Simulation summary

Cs$_{2}$Rb$_{2}$TeSe (space group No. 74) was studied in TASK, where its computed electronic band gap equals 4.28 eV.
The (11-20) surface of CaHgBr2 (space group R-3m) (8.3 Å film) was studied in HISS, where its computed electronic band gap equals 3.36 eV.
Within revTPSS, the hafnium tantalum selenide Hf$_{2}$TaSe$_{6}$ (space group No. 148) is found to have a computed electronic band gap of 0.00 eV.
Within HSE, the Fe-Co-Pt-Ni compound Fe$_{4}$Co$_{3}$PtNi$_{2}$ (space group No. 38) is found to have a computed electronic band gap of 0.00 eV.
Within HSE, the Sr-Pt-Li compound Sr$_{2}$PtLi (space group No. 8) is found to have a computed electronic band gap of 0.00 eV.
Within r²SCAN, the (001) facet of Co-Al compound CoAl (space group No. 198) (film thickness 6.8 Å) is found to have a computed electronic band gap of 0.00 eV. In experiments on bulk CoAl (Pm-3m), the band gap is 0 eV (metallic, no gap).
The (001) facet of Ag-In-Bi compound AgInBi (space group No. 71) (film thickness 11.7 Å) was studied in LDA, where its computed electronic band gap equals 0.00 eV.
the strontium iridium oxide Sr$_{4}$IrO$_{6}$ (space group No. 167) was studied in optB88-vdW, where its computed electronic band gap equals 0.00 eV.
Mg$_{2}$Zn$_{3}$S$_{4}$O (space group No. 5) was studied in HSE, where its computed electronic band gap equals 3.31 eV.
the alpha-UO$_{3}$ (10$\bar{1}$0) surface (space group No. 164) (film thickness 19.5 Å) was studied in TASK (remark: doubtful), where its computed electronic band gap equals 2.18 eV. As measured, UO3 (P-3m1) has a band gap of 2.26 eV (film, UV-vis spectroscopy).
Within HSE, the Ca$_{2}$N$_{2}$S (010) surface (space group No. 15) (film thickness 3.9 Å) is found to have a computed electronic band gap of 0.99 eV.
the Er-Ga compound ErGa (space group No. 63) was studied in HSE, where its computed electronic band gap equals 0.00 eV.